Ti₃C₂P (P6₃/mmc, No. 194); r2SCAN, from the elastic constants; longitudinal elastic wave velocity of the polycrystalline aggregate: 9.34 km s⁻¹; S-wave velocity VS of the polycrystalline aggregate: 5.57 km s⁻¹; ΘD (elastic): 804 K
rock-salt NbC (Fm-3m); r2SCAN, from the elastic constants; longitudinal elastic wave velocity of the polycrystalline aggregate: 8.79 km s⁻¹; S-wave velocity VS of the polycrystalline aggregate: 5.27 km s⁻¹; ΘD (elastic): 771 K; vs experimental value: Debye temperature = 790 K (calorimetric, T³ term of the low-temperature heat capacity)